Calculated properties

In experiments on Fe3Al (Fm-3m) at ambient pressure, the saturation moment per atom is 1.3 μB. At the DFT-LDA level, Fe₃Al (space group Fm3̄m) (pressure: 10 GPa) shows a magnetic moment of 1.42 μ_B/atom.
According to PBE+U, MoCrO₃F₂ (space group P2₁/m) has a magnetic moment of 0.57 μ_B/atom.
Experimentally, MgFe2O4 (spinel, Fd-3m) has a saturation moment per atom of 0.157 μB (0 K). According to WC, MgFe₂O₄ (space group Cmcm) has a magnetic moment of 0.00 μ_B/atom.
Experimentally, unstrained Fe0.3333Co0.3333Ni0.3333 (alloy, Fm-3m) has a saturation moment per atom of 1.7 μB (5 K, SQUID magnetometry). At the GGA-PBE level, FeCoNi (space group Imm2) (uniaxial [010] strain of +3%) shows a magnetic moment of 1.60 μ_B/atom.